SevenNet-l3i5 (machine-learned potential) gives cubic CsPbBr3 [No. 221] (remark: without LO-TO splitting) a highest optical phonon frequency at Γ of 74 cm^-1. DFT-PBE gives ScSn3N4 [No. 221] (remark: without LO-TO splitting) a highest optical phonon frequency at Γ of 314 cm^-1. DFT-PBEsol predicts that ordered CuIn0.5Al0.5O2 [No. 10] (remark: without LO-TO splitting) has a highest optical phonon frequency at Γ of 702 cm^-1. MACE-MPA-0 (machine-learned potential) gives rutile (TiO2) ((001) biaxial strain, ε = +0.5%) (remark: without LO-TO splitting) a highest optical phonon frequency at Γ of 751 cm^-1. As measured, unstrained TiO2 (rutile, P42/mnm) has a highest zone-centre phonon of 826 cm⁻¹ (Raman).